PBE+D3(BJ) gives As substituting for Se (site 1 of 3) in NbWSSe3 (P3m1) (1 in 12) a lattice constant a of 3.312 Å, a lattice constant c of 12.46 Å, a mean distance from the doped site to its 3 nearest neighbours of 2.641 Å and a change in volume per atom of -0.618 %. r2SCAN+rVV10 predicts that the (0001) surface plane of hexagonal La₂O₃ (No. 164) (18.6 Å film) has an electron affinity of 1.5 eV. In the lab, La2O3 (P-3m1) shows an electron affinity of 1.9 eV. r2SCAN+D3(BJ) predicts that the (0001) surface plane of beta-Si₃N₄ (7.3 Å film) (remark: doubtful: it includes the strain energy of another functional's geometry) has a surface energy of 3.2 J/m2. In the lab, Si3N4 (phase not stated) shows a mean surface energy of 1.8 J/m² (clean powder surface). PET-OMAD-S (machine-learned potential) predicts that Hf₂S (No. 194) has a volume of 19 Å³/atom. PBE+D3 gives the (11-20) surface plane of ZnHgSTe (No. 160) (8.6 Å film) a computed band gap of 1.4 eV. PBEsol+D3(BJ) gives AlGa3N4 (Amm2) a computed band gap of 2.3 eV. Measurements on Al0.25Ga0.75N (alloy) find an optical gap of 4.2 eV (film, nanostructure, 10 K, approximate absorption edge, waveguide layer in GaN quantum dot heterostructure, photoluminescence excitation). GGA-PBE predicts that PtPdGeSi (No. 26) has a volume of 16 Å³/atom. GGA-PBEsol gives Ga₂AlAs₃ (No. 115) a lattice constant a of 4.011 Å and a lattice constant c of 16.98 Å. PBEsol+D3(BJ) gives the v_N⁰ defect (site 1 of 4) in α-Ge₃N₄ (28-atom cell, N-rich) (remark: doubtful: it includes the strain energy of another functional's geometry) a formation energy of 2.7 eV. GGA-PBE gives the (100) surface plane of ordered Mo₀.₅W₀.₅Si₂ (No. 129) (4.8 Å film) a surface energy of 2.6 J/m2. DFT-LDA gives the (10-10) surface plane of NiAg (No. 166) (6.2 Å film) a work function of 5.0 eV. DFT-LDA predicts that a sheet of MoSeTe (P-3m1) (4 layers) has an ionization potential of 5.1 eV. GGA-PBE gives Ge substituting for Al (4-fold site) in GaAlO3 (Cm) (25% Ge) (remark: doubtful: the moment doesn't fit the electron count, so bands are partly filled on this k-mesh) a net spin moment of the cell of 0.531 μB and a largest spin moment on one atom of 0.155 μB. GGA-PBE predicts that the Ge_N defect in hexagonal InN (1 in 18) has a lattice constant a of 3.614 Å, a lattice constant c of 5.900 Å, a mean distance from the doped site to its 4 nearest neighbours of 2.523 Å and a change in volume per atom of 3.821 %. mBJ predicts that Cu substituting for Mg in MgO (Fm-3m) (1 in 27) has a computed widest gap near the Fermi level of 3.849 eV and a computed gap between filled and empty levels of 0.000 eV. When undoped MgO (magnesia, Fm-3m) is measured, the band gap is 7.8 eV. SevenNet-l3i5 (machine-learned potential) gives the (110) surface plane of TiNbC₂ (No. 123) (8.8 Å film) a surface energy of 1.7 J/m2. GGA-PBEsol gives D022 Mn3Ga (I4/mmm) a lattice constant a of 3.726 Å and a lattice constant c of 6.951 Å. As measured, Mn3Ga (I4/mmm) has a = 3.909, c = 7.098 Å (Al3Ti type, powder, 300 K, XRD Rietveld refinement). DFT-LDA gives the (100) surface plane of CaFe₂PAs (No. 107) (5.7 Å film) (remark: doubtful) a surface energy of 2.1 J/m2. r²SCAN predicts that BaPbZrNbO6 (I4/mmm) has a density of states within about 0.4 eV of the Fermi level of 0.268 states/eV per atom. revPBE predicts that the (10-10) surface plane of CoZn (No. 191) (15.5 Å film) has a magnetic moment of 0.7 μB/atom. PET-OMat-S (machine-learned potential) gives Co substituting for Ni in NiSi2 (Fm-3m) (1 in 8) a substitution energy of -0.6 eV. GGA-PBE predicts that the (110) surface plane of 3C-GaP (11.5 Å film) has an ionization potential of 5.4 eV. Experimentally, it has an ionisation energy of 6.01 eV ((110) face). RPBE gives the (100) surface plane of SnP (No. 107) (11.5 Å film) a surface energy of 0.4 J/m2. PET-MAD-S 1.6 (machine-learned potential) gives Tl₂SrPbI₆ (No. 12) a volume of 43 Å³/atom. GGA-PBE predicts that the (010) surface plane of Hf₅NbC₆ (No. 12) (4.9 Å film) has a mean distance to the nearest neighbour of 2.237 Å, a distance between the film's outermost nuclei of 3.127 Å and a shortest distance between two atoms of 2.229 Å. GGA-PBEsol predicts that the (100) surface plane of Ag₃Al (No. 59) (4.6 Å film) (remark: doubtful) has a work function of 4.5 eV. optB88-vdW gives SnGeSi₁₀ (No. 6) (remark: doubtful: the gap is so narrow that the bands may be inverted) an electron effective mass of 0.31 m_e. GGA-PBE predicts that GeSiCSn (No. 160) has a formation energy of 0.4 eV/atom. GGA-PBE gives the (110) surface plane of zincblende SnC (9.0 Å film, hydrogen-capped) an ionization potential of 4.6 eV. HSEsol gives the (001) surface of ZrO2 (Pnma) (19.4 Å film) a computed smallest direct gap of 5.451 eV. When bulk ZrO2 (monoclinic, P21/c) is measured, the smallest direct gap is 5.3 eV (electron energy loss spectroscopy). BLYP predicts that the (001) surface of C54 TiSi2 (Fddd) (10.6 Å film) has a work function of 3.1 eV. In experiments on TiSi2 (Fddd), the work function is 4.1 eV. GGA-PBE predicts that Sc₂InN₃ (No. 164) has a formation energy of -1.1 eV/atom.